crystal & symmetry & system & functional & remark & result & experiment \\
\hline
rhombohedral Ni2PdCo2 & R-3m, rhombohedral & biaxial ε∥ = +2%, (0001) plane & GGA-PBEsol & - & lattice parameter a 2.588 angstrom; c lattice constant 30.28 angstrom; mass density 9.688 g/cm³; average nearest-neighbor distance 2.456 angstrom; shortest Pd–neighbor distance in the first coordination shell 2.588 angstrom; first-shell Pd bond distance (max.) 2.619 angstrom & - \\
rhombohedral GaBSb2 & R3m, rhombohedral & - & r2SCAN meta-GGA & doubtful & electronic density of states near the Fermi level (within about 0.2 eV) 0.025 states/eV per atom & - \\
trigonal VTiS2Te2 & P3m1, trigonal & - & PBE+D3(BJ) & - & atomic volume 21.0 Å^3/atom & - \\
orthorhombic AuInO & Cmme, orthorhombic & - & GGA-PBE & - & mass density 8.404 g/cm³; average nearest-neighbor distance 2.156 angstrom; lattice parameter a 6.406 angstrom; b-axis lattice constant 8.476 angstrom; c lattice constant 4.772 angstrom; mean bond length between the Au site and its 2 nearest neighbours 2.033 angstrom & - \\
A15 SnNb3 & - & P = 9 GPa & GGA-PBEsol & - & atomic volume 17.4 Å^3/atom & SnNb3 (Pm-3n) at ambient pressure: volume 18.64 Å³/atom (diffraction) \\
Sn2GeSe6 & - & sheet, +6% biaxial strain in its plane & HSE06@PBE & - & electron affinity χ 5.46 eV & - \\
MoMnAl & I4mm & - & PET-OMat-S (machine-learned potential) & - & elastic tensor component C44 115.1 GPa; ν (Hill average) 0.273; longitudinal acoustic velocity (polycrystalline average) 6.741 km/s; transverse acoustic velocity vT in polycrystalline form 3.765 km/s; Debye temperature from elastic constants 523.2 K & - \\
rhombohedral PbSi4C5 & R3m, rhombohedral & -1% [0001] uniaxial strain & GGA-PBE & - & mean ε_trans 0.134 % & - \\
Na2BaNBr & P4/mmm & +1% biaxial strain in the (110) plane & MACE-MPA-0 (machine-learned potential) & - & strain energy per atom 1.061 meV atom⁻¹; mean in-plane stress σ∥ (positive = tensile) 0.630 GPa & - \\
orthorhombic Cu2GeP2Cl2 & Fmm2, orthorhombic & - & GGA-PBE & - & atomic volume 21.2 Å^3/atom & - \\
wurtzite H4NF & - & biaxial ε∥ = -0.5%, (0001) plane & DFT-LDA & - & atomic volume 9.5 Å^3/atom & unstrained H4NF (P63mc): volume 10.17 Å³/atom (diffraction) \\
tetragonal Hf2CaPbO6 & P4/mmm, tetragonal & P = 3 GPa & GGA-PBE & - & electron effective mass m* 0.62 m_e & - \\